rhombohedral Cd2Pb3S3Se2 in R-3m | PBEsol | volume 24.2 Å³ per atom
rhombohedral Y2Ru3Cu in R-3m | BEEF-vdW | volume 17.8 Å³ per atom
hexagonal ScCuPb in P-62m, -1.6% (10-10) biaxial strain | r2SCAN | volume 19.6 Å³ per atom
tetragonal NiCuAl2 in P4/mmm | PET-OMat-S (machine-learned potential) | volume 12.6 Å³ per atom
cubic CdSc2O4 in Fd-3m, 4 GPa | PBEsol | volume 12.6 Å³ per atom
hexagonal IrNi5 in P-62m, +1.5% (0001) biaxial strain | PBEsol | volume 11.3 Å³ per atom
orthorhombic CdHgSSe in Pmm2 | LDA | volume 26.4 Å³ per atom
lacunar spinel Nb4GaS8, 2 GPa | GFN1-xTB (tight binding) | volume 17.2 Å³ per atom [lab value: Nb4GaS8 (F-43m) at ambient pressure: volume 19.14 Å³/atom (293 K, diffraction)]